Simulation summary

1. calcium carbodiimide (R3̄m, no. 166): HSE06@PBE calculated minimum direct energy gap 5.638 eV
2. Ti2AlC MAX phase (P63/mmc), at 5 GPa: GGA-PBEsol phonon-limited basal-plane resistivity at 300 K 7.841 μΩ·cm, c-axis resistivity due to electron-phonon scattering at 300 K 29.75 μΩ·cm, λep 0.149, electronic mean free path at T = 300 K 16.57 nm [experiment: Ti2AlC (P63/mmc) at ambient pressure: resistivity 40 μΩ cm (ceramic), resistivity 22.6 μΩ cm (298 K, electrical conductivity)]
3. AlB2-type scandium diboride, P = 20 GPa: GGA-PBEsol mean density of states in a window of roughly ±0.2 eV centred on EF 0.290 states/eV per atom, ⟨vF⟩ 6.302 10⁵ m/s, Voigt–Reuss–Hill shear modulus 244.9 GPa, E_VRH 565.9 GPa, elastic constant C11 635.1 GPa, elastic constant C12 89.92 GPa [experiment: ScB2 (P6/mmm) at ambient pressure: Young's modulus 480 GPa (experiment quoted from Levchenko et al.)]
4. calcium dicarbide-I (I4/mmm, no. 139): r²SCAN V/N 16.0 A^3/atom [experiment: CaC2 (P-1): volume 16.32 Å³/atom (diffraction)]
5. TiSiN (I41md): PET-OMat-S (machine-learned potential) heat of formation -0.50 eV per atom
6. ordered AlSb₀.₇₅As₀.₂₅ (R3m, no. 160): GGA-PBEsol direction-averaged hole mass mh (harmonic mean) 0.180 m_e, Voigt–Reuss–Hill shear modulus 30.40 GPa, E_VRH 77.42 GPa, elastic constant C11 102.0 GPa, elastic constant C12 35.98 GPa
7. ordered K₀.₇₅Li₀.₂₅I (Pm3̄m, no. 221): GGA-PBE vt (polycrystal) 1.425 km s⁻¹, elastic Debye temperature θD 135.4 K
8. alpha-titanium, P = 1.5 GPa: GGA-PBEsol phonon-limited basal-plane resistivity at 300 K 51.22 μΩ·cm, c-axis resistivity due to electron-phonon scattering at 300 K 48.76 μΩ·cm, λep 0.645, electronic mean free path at T = 300 K 2.583 nm [experiment: Ti (P63/mmc) at ambient pressure: resistivity 45.35 μΩ cm (single crystal, in the basal plane, 273 K), electron–phonon coupling constant 0.38 (by McMillan's formula, from Tc and Debye temperature, mu* = 0.13); Ti (hexagonal, P63/mmc) at ambient pressure: resistivity 48 μΩ cm (single crystal, along c, 298 K)]
9. zinc telluride, (001) plane strained biaxially by -3.6%, remaining dimensions unchanged: optB86b-vdW electron band mass 0.09 m_e [experiment: unstrained ZnTe (F-43m): electron mass 0.124 m_e]
10. Tc (Fm-3m): LDA (VWN) mean density of states in a window of roughly ±0.2 eV centred on EF 1.089 states/eV per atom, ⟨vF⟩ 6.949 10⁵ m/s, Drude ħω_p (rms average over x, y and z) 10.69 eV, ⟨ρλ⟩ (orientational average) 3.413 10⁻¹⁶ Ω m²
11. anatase TiO2 (I41/amd): GGA-PBEsol V/N 11.3 A^3/atom [experiment: volume 11.36 Å³/atom (diffraction)]
12. rock-salt sodium bromide (Fm3̄m, no. 225), (111) plane strained biaxially by +2%: PBEsol+D3(BJ) V/N 24.9 A^3/atom [experiment: unstrained NaBr (Fm-3m): volume 26.64 Å³/atom (diffraction)]
13. ordered Hf₀.₇₅Ti₀.₂₅N (Pm3̄m, no. 221): revPBE mean density of states in a window of roughly ±0.4 eV centred on EF 0.364 states/eV per atom
14. C₄TaTi₃ (Pm3̄m, no. 221): SCAN (remark: doubtful: it includes the strain energy of another functional's geometry) enthalpy of mixing ΔH_mix from the Fm3̄m end members TaC and TiC -63.35 meV/atom
15. CaAlSiH (P3m1), -1% biaxial strain in the (0001) plane: GW (G0W0@PBE) calculated Eg 0.80 eV
16. fluorite-type cobalt disilicide, -3% uniaxial strain parallel to [001]: optB88-vdW calculated Eg 0.00 eV
17. C₂SiTa (R3m, no. 160): PET-OMat-S (machine-learned potential) Voigt–Reuss–Hill shear modulus 88.45 GPa, E_VRH 230.2 GPa, elastic constant C11 353.5 GPa, elastic constant C12 111.8 GPa, elastic constant C13 101.2 GPa, elastic constant C33 400.9 GPa
18. elemental ruthenium, P = 6 GPa: GGA-PBEsol relative volume change -1.637 %
19. fluorite-type lutetium dihydride (Fm3̄m, no. 225), (001) plane strained biaxially by +0.75%: r²SCAN minimum optical phonon frequency ω_min at the Γ point (imaginary modes negative) 963.3 1/cm, phonon-limited basal-plane resistivity at 300 K 14.32 μΩ·cm, c-axis resistivity due to electron-phonon scattering at 300 K 14.50 μΩ·cm, λep 0.339, electronic mean free path at T = 300 K 9.840 nm [experiment: unstrained LuH2 (cubic fluorite, Fm-3m): resistivity 9.3 μΩ cm (295 K, four-probe resistivity)]
20. GeMgO₂ (R3̄m, no. 166): SevenNet-0 (machine-learned potential) bulk modulus B 136 GPa
21. beta-CuPd: GGA-PBEsol (remark: doubtful) mean density of states in a window of roughly ±0.2 eV centred on EF 0.716 states/eV per atom
22. O₂RbTl (R3̄m, no. 166): PET-OMAD-S (machine-learned potential) (remark: without LO-TO splitting) highest-frequency Γ mode without LO–TO splitting 409 1/cm
23. Ti2RuAl (P4/mmm): LDA minimum optical phonon frequency ω_min at the Γ point (imaginary modes negative) 176.8 1/cm
24. α-zirconium (P6₃/mmc, no. 194), P = 4.5 GPa: EAM (force field) (remark: without LO-TO splitting) highest-frequency Γ mode without LO–TO splitting 186 1/cm
25. ordered Mg₀.₅Zn₀.₅O (P6̄m2, no. 187), (0001) plane strained biaxially by -1%: GGA-PBE direction-averaged hole mass mh (harmonic mean) 0.995 m_e
26. Ga2Cu (P-3m1), on the lattice of Al2Cu: r²SCAN calculated Eg 0.00 eV
27. MgGa2GeN4 (I-4): GGA-PBEsol calculated minimum direct energy gap 1.963 eV
28. rhombohedral BaTiO3 (R3m), +1.5% biaxial strain in the (0001) plane: rigid-ion Morse (force field) (remark: doubtful) ΔE vs. the undeformed cell 6.495 meV/atom, direction-averaged in-plane stress σip (positive for tension) 5.286 GPa
29. CrB-type CaSi (Cmcm): GGA-PBE (remark: doubtful) ⟨vF⟩ 3.492 10⁵ m/s
30. ordered Ga₀.₇₅Al₀.₂₅Sb (R3m, no. 160): GGA-PBEsol elastic Debye temperature θD 261.6 K
31. γ-molybdenum monocarbide, +0.75% uniaxial strain parallel to [112̄0]: GGA-PBEsol V/N 10.2 A^3/atom
32. hcp zinc metal (P6₃/mmc, no. 194): r²SCAN mean density of states in a window of roughly ±0.2 eV centred on EF 0.166 states/eV per atom, Drude ħω_p (rms average over x, y and z) 9.293 eV, in-plane Drude plasma frequency 8.546 eV, bare c-axis plasma frequency ωp,c 10.63 eV, ⟨ρλ⟩ (orientational average) 9.377 10⁻¹⁶ Ω m², resistivity–mean free path product in the basal plane 10.66 10⁻¹⁶ Ω m² [experiment: plasma energy 10.01 eV, plasma energy 10 eV]